{"formula": "VCo2Zn", "sg": "Fm-3m", "xc": "vdW-DF-cx", "remark": "without LO-TO splitting", "highest Γ-point phonon frequency [cm-1]": 262}
{"formula": "RbCd4P2As", "sg": "#166", "case": "(0001) biaxial strain, ε = +1%", "xc": "r2SCAN meta-GGA", "remark": "without LO-TO splitting", "highest Γ-point phonon frequency [cm-1]": 274}
{"formula": "Bi2S3", "sg": "#114", "xc": "DFT (PBEsol)", "remark": "without LO-TO splitting", "highest Γ-point phonon frequency [cm-1]": 304}
{"formula": "Ba2CuAuO4", "sg": "#12", "xc": "SevenNet-l3i5 (machine-learned potential)", "remark": "without LO-TO splitting", "highest Γ-point phonon frequency [cm-1]": 547}
{"formula": "tetragonal rutile SnO2", "xc": "DFT (PBEsol)", "remark": "without LO-TO splitting", "highest Γ-point phonon frequency [cm-1]": 733, "measured": "highest zone-centre phonon 779.5 cm⁻¹ (rutile, powder, 80 K, Raman spectroscopy)"}
{"formula": "La6AsPSe4", "sg": "C2/m", "xc": "r2SCAN meta-GGA", "remark": "without LO-TO splitting", "highest Γ-point phonon frequency [cm-1]": 251}
{"formula": "InBi", "sg": "#129", "case": "sheared by +0.75% between the [100] and [001] axes", "xc": "HSEsol", "remark": "without LO-TO splitting", "highest Γ-point phonon frequency [cm-1]": 132}
{"formula": "wurtzite AlSb", "sg": "P63mc", "case": "-1.5% biaxial strain in the (0001) plane", "xc": "r2SCAN meta-GGA", "remark": "without LO-TO splitting", "highest Γ-point phonon frequency [cm-1]": 330, "measured": "unstrained AlSb (F-43m): highest zone-centre phonon 319 cm⁻¹ (infrared reststrahlen reflectivity)"}
{"formula": "ordered In0.5Ga0.5S", "sg": "#11", "case": "(010) biaxial strain, ε = +0.8%", "xc": "HSE06 hybrid DFT", "remark": "without LO-TO splitting", "highest Γ-point phonon frequency [cm-1]": 428}
{"formula": "Mo2NiSi2", "sg": "#127", "xc": "HSE06 hybrid DFT", "remark": "without LO-TO splitting", "highest Γ-point phonon frequency [cm-1]": 506}
{"formula": "kesterite Cu2ZnSnSe4", "sg": "#82", "xc": "r2SCAN meta-GGA", "remark": "without LO-TO splitting", "highest Γ-point phonon frequency [cm-1]": 225, "measured": "highest zone-centre phonon 236 cm⁻¹ (powder, Raman)"}
{"formula": "WN2", "sg": "#187", "case": "+2.4% biaxial strain in (10-10), no Poisson relaxation", "xc": "r2SCAN meta-GGA", "remark": "without LO-TO splitting", "highest Γ-point phonon frequency [cm-1]": 938}
{"formula": "wurtzite GaN", "sg": "P63mc", "case": "+2.4% uniaxial strain along [1-100]", "xc": "DFT (PBEsol)", "remark": "without LO-TO splitting", "highest Γ-point phonon frequency [cm-1]": 670, "measured": "unstrained GaN (P63mc): highest zone-centre phonon 692 cm⁻¹ (300 K, inelastic x-ray scattering)"}
{"formula": "NiPt3Al8", "sg": "#221", "xc": "HSE06 hybrid DFT", "remark": "without LO-TO splitting", "highest Γ-point phonon frequency [cm-1]": 334}
{"formula": "Sc2AlN3", "sg": "#71", "case": "-1% axial strain in the [001] direction", "xc": "DFT (PBEsol)", "remark": "without LO-TO splitting", "highest Γ-point phonon frequency [cm-1]": 633}
{"formula": "Na2Li2CaP2", "sg": "#166", "case": "-2.4% strain along the [1-100] axis, no transverse cell relaxation", "xc": "DFT (PBEsol)", "remark": "without LO-TO splitting", "highest Γ-point phonon frequency [cm-1]": 442}
{"formula": "scheelite-type HfGeO4", "case": "+2.4% strain along the [100] axis, no transverse cell relaxation", "xc": "r2SCAN meta-GGA", "remark": "without LO-TO splitting", "highest Γ-point phonon frequency [cm-1]": 774}
{"formula": "Ba2RuAlO6", "sg": "#225", "case": "sheared by +1.5% between the [110] and [001] axes", "xc": "HSE06 hybrid DFT", "remark": "not the ground state; without LO-TO splitting", "highest Γ-point phonon frequency [cm-1]": 750}
{"formula": "Ga2NAs", "sg": "#156", "xc": "r2SCAN meta-GGA", "remark": "without LO-TO splitting", "highest Γ-point phonon frequency [cm-1]": 623}
{"formula": "IrCuZnAl", "sg": "#119", "xc": "HSE06 hybrid DFT", "remark": "without LO-TO splitting", "highest Γ-point phonon frequency [cm-1]": 296}
{"formula": "CdHgZn2S4", "sg": "#156", "xc": "DFT (PBEsol)", "remark": "without LO-TO splitting", "highest Γ-point phonon frequency [cm-1]": 334}
{"formula": "CuSiO3", "sg": "#51", "case": "+1% biaxial strain in (001), no Poisson relaxation", "xc": "HSE06+D3(BJ)", "remark": "not the ground state; without LO-TO splitting", "highest Γ-point phonon frequency [cm-1]": 1117}
{"formula": "MgCd4S5", "sg": "I-4m2", "xc": "BEEF-vdW", "remark": "without LO-TO splitting", "highest Γ-point phonon frequency [cm-1]": 349}
{"formula": "Hg4CdS5", "sg": "R3m", "xc": "PET-MAD-S 1.6 (machine-learned potential)", "remark": "without LO-TO splitting", "highest Γ-point phonon frequency [cm-1]": 281}